1. B1 rubidium chloride, +3% biaxial strain parallel to (001), zero out-of-plane strain: PBEsol static dielectric constant 6.3; vs observed: unstrained RbCl (B1, Fm-3m): static permittivity 4.95 (at 0.86 MHz, relative to benzene at 20 C)
2. GaAl2AsSb2 (Imm2), at 1.5 GPa: HSE06@PBE theoretical band gap 1.16 eV
3. tetragonal barium calcium niobium oxide BaCaNb2O6 (P4/mmm), biaxially strained by -1.5% in the (110) plane: PBEsol strain normal to the (110) plane 1.421 %
4. orthorhombic indium gallium aluminum arsenide InGaAlAs3 (Imm2): PET-OMAD-S (machine-learned potential) formation energy -0.30 eV per atom
5. Sc2In2AlN5 (R3m): rev-vdW-DF2 (remark: doubtful: it includes the strain energy of another functional's geometry) formation energy -1.02 eV per atom
6. rhombohedral aluminum indium gallium oxide Al2InGaO6 (R3): GW (G0W0@PBE) theoretical band gap 5.15 eV
7. trigonal intermetallic MnRuCo2Sn2 (P-3m1): LDA magnetic moment 0.86 μB per atom
8. monoclinic intermetallic Pd3In2Bi2 (C2/m): SevenNet-0 (machine-learned potential) bulk modulus 79 GPa
9. hexagonal FH2La (P6/mmm), +2% strain applied along the [11-20] axis: MS2 theoretical band gap 2.81 eV
10. orthorhombic rubidium iron vanadium fluoride RbFeVF6 (Imma): r2SCAN magnetic moment 0.00 μB per atom
11. rhombohedral yttrium indium gallium oxide YIn2GaO6 (R3): r²SCANh theoretical smallest direct gap 3.554 eV
12. orthorhombic AsMg3P (Pmm2): PBE theoretical smallest direct gap 1.250 eV
13. orthorhombic lanthanum iron aluminum oxide La3FeAl2O9 (Cmmm), biaxially strained by +3% in the (001) plane: rev-vdW-DF2 magnetic moment 0.25 μB per atom
14. trigonal titanium molybdenum nitride TiMoN2 (P3m1), biaxially strained by +1.2% in the (0001) plane: PBE strain normal to the (0001) plane -0.724 %
15. monoclinic intermetallic Fe2Co3Ni (Cm), biaxially strained by +1.5% in the (100) plane: SevenNet-0 (machine-learned potential) volume 11.1 Å³ per atom
16. cubic lead hafnium oxide (Pm-3m): PET-MAD-S 1.6 (machine-learned potential) volume 14.1 Å³ per atom; vs observed: PbHfO3 (Pbam): volume 14.12 Å³/atom (diffraction)